Simulation summary

Q: What does DFT-r2SCAN give for NaLa8LuSi6O26 (#143)?
A: The calculated energy gap is 5.0 eV.

Task: estimate the r2SCAN+rVV10 result for BaSi2O5 (barium disilicate) (#62).
Answer: calculated energy gap 5.4 eV

Q: What does DFT-HSE06 give for MgSb2Se2S2 (#12)?
A: The calculated energy gap is 1.9 eV.

Task: estimate the r2SCAN0 result for K4Hf2(O2)F10 (#12).
Answer: calculated energy gap 7.7 eV

Q: What does DFT-HSE06 give for GdBiFe2O6 (#146)?
A: The calculated energy gap is 3.1 eV.
As measured, GdBiFe2O6 (alloy, Pnma) has a band gap of 1.8 eV (UV-vis absorption).

Q: What does DFT-r2SCAN give for Tl2Pb2O3 (#14)?
A: The calculated energy gap is 0.9 eV.

Q: What does DFT-HSE06 give for stannite Ag2ZnSiSe4 (#121)?
A: The calculated energy gap is 1.4 eV.

Task: estimate the DFT-HSE06 result for ordered Cs0.5Li0.5GaSBr2 (#1).
Answer: calculated energy gap 4.3 eV

Q: What does DD-RSH-CAM with spin-orbit coupling give for YBiGaAlO6 (#4)?
A: The calculated energy gap is 4.8 eV.

Task: estimate the DFT-HSE06 result for TlCuCdSiS4 (#144).
Answer: calculated energy gap 2.8 eV

Q: What does DFT-HSE06 give for LiTiPtGa (#119)?
A: The calculated energy gap is 0.0 eV.

Q: What does DFT-HSE06 give for RaZrSe3 (P63cm)?
A: The calculated energy gap is 0.5 eV.

Q: What does DFT-HSE06 give for LiBePS4 (#82)?
A: The calculated energy gap is 3.9 eV.

Q: What does DFT-HSE06 give for ZnInAl3As4Se (#160)?
A: The calculated energy gap is 1.9 eV.

Q: What does DFT-r2SCAN give for GeSi2O6 (P32)?
A: The calculated energy gap is 5.3 eV.

Task: estimate the DFT-r2SCAN result for Al3SiS6 (#174).
Answer: calculated energy gap 2.3 eV